crystal	symmetry	system	theory	remark	result	lab value
Pb1 Pd3	Pm-3m, No. 221	-	r²SCANh	-	lattice constant a 4.061 Å	a = 4.021 Å (Cu3Au type, alloy in Pb1 Pd3 + Pd3Pb2 two-phase field, X-ray diffraction)
orthorhombic CaCl2	Pnnm	on the r2SCAN+rVV10 structure	diffusion Monte Carlo	-	cohesive energy 4.26 eV per atom	cohesive energy = 290.7 kcal/mol, or 4.202 eV per atom
barite-type barium chromate	-	-	AM05	-	lattice constant a 9.049 Å; lattice constant b 5.574 Å; lattice constant c 7.328 Å	a = 9.103, b = 5.526, c = 7.337 Å (diffraction, on the paper's own axes)
Cs (cesium)	Im-3m, No. 229	-	r2SCAN	-	volume 123.6 Å³ per atom	volume = 111.66 Å³/atom (78 K, diffraction)
Cs2 Mg1 Se8 Sn3	P2_12_12_1, No. 19	-	BEEF-vdW	-	energy of formation -0.79 eV per atom	-
chalcocyanite (copper sulfate)	-	-	BLYP	-	energy of formation -0.98 eV per atom	formation enthalpy = -184.36 kcal/mol (chalcocyanite)
antifluorite potassium oxide	-	-	r2SCAN	-	computed least direct gap 2.72 eV	-
SrHfO3 (strontium hafnate)	Pnma, No. 62	-	r2SCAN	-	energy of formation -3.68 eV per atom	formation enthalpy = -1784 kJ/mol (298 K, Kubaschewski's thermochemical tables)
cristobalite-type boron phosphate	-	-	LAK	-	volume 10.4 Å³ per atom	volume = 10.38 Å³/atom (diffraction)
C15 NbCo2	Fd-3m, No. 227	-	r²SCAN+rVV10	-	volume 12.9 Å³ per atom	volume = 12.95 Å³/atom (diffraction)
Sc2Al	P63/mmc	-	rVV10	-	energy of formation -0.34 eV per atom	-
Gd2CuO4 (gadolinium cuprate)	I4/mmm, No. 139	geometry optimized with r2SCAN	r²SCAN with independent particles and HSE06's gap, where absorption reaches 1 per μm	by direct transitions alone, 0.83 eV above the indirect gap	computed optical gap 3.31 eV	optical gap = 1.36 eV
tetragonal bismuth oxybromide	P4/nmm, No. 129	-	r²SCAN+rVV10	the highest polar mode's	TO phonon at Γ 472 cm⁻¹	-
LaOBr (lanthanum oxybromide)	P4/nmm, No. 129	geometry optimized with r2SCAN	DD-r²SCANH with spin-orbit coupling	-	computed band gap 6.07 eV	optical gap = 5.35 eV (powder, diffuse reflectance edge)
tenorite (cupric oxide)	-	-	rVV10	the same as without the splitting, since it is a metal in rVV10	highest phonon at Γ with LO-TO splitting 518 cm⁻¹	-
1T-platinum disulfide	P-3m1, No. 164	structure relaxed with r2SCAN+rVV10	HSE06	it relaxed far from the starting structure	computed band gap 1.23 eV	band gap = 0.95 eV (layer-type structure)
alpha-cadmium sulfate	Pmn2_1, No. 31	-	PBE	-	lattice constant a 6.570 Å; lattice constant b 4.871 Å; lattice constant c 4.899 Å	a = 6.558, b = 4.698, c = 4.719 Å (diffraction, on the paper's own axes)
chalcopyrite AgInSe2	I-42d	-	LDA	-	energy of formation -0.35 eV per atom	formation enthalpy = -241.8 kJ/mol
chalcopyrite silver gallium selenide	I-42d, No. 122	-	r²SCAN-L	-	volume 25.2 Å³ per atom	volume = 24.42 Å³/atom (diffraction)
δ-titanium hydride	Fm-3m, No. 225	-	r2SCAN	-	cohesive energy 3.65 eV per atom	TiH2 (phase not stated): cohesive energy = 3.59 eV per atom
Bi1 Mg2 O6 V1	Pnma, No. 62	-	HSE06+D3	-	computed band gap 4.65 eV	-
Nd2Ti2O7 (neodymium dititanate)	P2_1, No. 4	-	r²SCAN+rVV10	-	volume 12.3 Å³ per atom	volume = 12.26 Å³/atom (293 K, diffraction)
grossular garnet Ca3Al2Si3O12	-	-	r²SCAN+rVV10	-	elastic constant C33 333 GPa; elastic constant C44 105 GPa; elastic constant C66 105 GPa	C44 = 104.6 GPa (grossular, garnet, single crystal, 298 K, 99 mol% grossular)
rutile zinc fluoride	-	-	RPBE	the highest of several in any direction	LO phonon at Γ 437 cm⁻¹	-